CuCoNi2Al4 (Pmmm) (+2% uniaxial strain along [010], other dimensions held) was studied in DFT-PBE, where its density of states within about 0.2 eV of the Fermi energy equals 0.472 states/eV per atom. A two-dimensional (2D) nanosheet of P was studied in DFT-r2SCAN, where its CBM depth below vacuum equals 4.2 eV. Within DFT-PBE, CoNi3Al4 (R3, rhombohedral) (constrained to the CoNi3Si4 lattice) is found to have a density of states within about 0.2 eV of the Fermi energy of 0.610 states/eV per atom. Within HSE06+D3(BJ)-ATM, Y6InAlN8 (C2/m, monoclinic) (+1.5% axial strain along [100] at fixed cross-section) is found to have a calculated minimum direct band gap of 1.767 eV. Within DFT-PBEsol, NaBaTiBiO6 (F-43m, cubic) (uniaxial [001] strain of +2%) is found to have a strain energy of 3.886 meV/atom and an axial stress under uniaxial loading (tensile positive) of 4.711 GPa. Within DFT-PBE, BaPI (Cc) (remark: doubtful: the gap is so narrow that the bands may be inverted) is found to have a hole conductivity effective mass (directional harmonic mean) of 1.918 m₀. PbZn4Se5 (I4/mmm, tetragonal) (3 GPa) was studied in DFT-PBE, where its mean atomic volume equals 21 Å^3/atom. Within DFT-PBE, AgCu2Sn (Pm, monoclinic) is found to have a mean atomic volume of 16 Å^3/atom. BaMnO3 (R3m, rhombohedral) (+4.5% (0001) biaxial strain) was studied in DFT-r2SCAN, where its lattice parameter a equals 5.921 angstrom, its c lattice constant equals 20.58 angstrom, its density ρ equals 5.746 g/cm³, its avg. NN distance r_NN equals 2.119 angstrom, its shortest bond length from Ba to its first coordination sphere equals 2.910 angstrom and its maximum distance from Ba to its first-shell neighbors equals 3.012 angstrom. As measured, unstrained BaMnO3 (β, hexagonal, P63/mmc) has a density of 6.07 g/cm³ (pycnometry). Within PBE+D3(BJ), TaSnS4 (P2/m, monoclinic) is found to have a DOS at the Fermi level of 0.487 states/eV per atom. SnGeN2 (I-42d) was studied in DFT-PBE, where its mean atomic volume equals 15 Å^3/atom. Within DFT-PBE, YTaO4 (P-4m2) (at 4.5 GPa) is found to have a mean atomic volume of 11 Å^3/atom. Experimentally, YTaO4 (P2/c) at ambient pressure has a volume of 12.25 Å³/atom (diffraction).